Computed values

the Na2SnSe2(211) surface in #13 was studied in r2SCAN meta-GGA, where its specific surface energy equals 0.20 J m⁻².

Within r2SCAN+U+rVV10, Mn3O2(TeO3)2 in #12 is found to have a density of 4.90 g/cm3 and an E_hull (compound itself excluded from the hull) of 55 meV atom⁻¹.

Cd4SeS3 in #31 was studied in a fit to the RPA's screening (on r2SCAN's bands), where its range-separation parameter equals 1.21 Å⁻¹.

the pyrochlore Pb2Ru2O7(210) surface was studied in r2SCAN meta-GGA (remark: perhaps lowered by a distortion), where its specific surface energy equals 0.79 J m⁻².

Within r2SCAN meta-GGA, the (110) surface of Cr2SnO6 in P42/mnm is found to have a specific surface energy of 1.00 J m⁻².

Within r2SCAN meta-GGA, ZnBe3Se4 in #121 is found to have a density of 4.58 g/cm3, an E_hull (compound itself excluded from the hull) of 14 meV atom⁻¹ and a cohesive energy per atom of 3.78 eV/atom.

the TiTa3S2(001) surface in #129 was studied in vdW-DF3-opt2, where its work function φ equals 4.45 eV.

wurtzite-stannite Cu2CdGeS4 was studied in HSE06 hybrid DFT, where its theoretical E_g^dir equals 1.67 eV and its theoretical energy gap including spin-orbit interaction equals 1.66 eV. In the lab, it shows a band gap of 2.05 eV (orthorhombic) and a band gap of 2.05 eV (orthorhombic wurtzite-like, quoted from earlier experiment).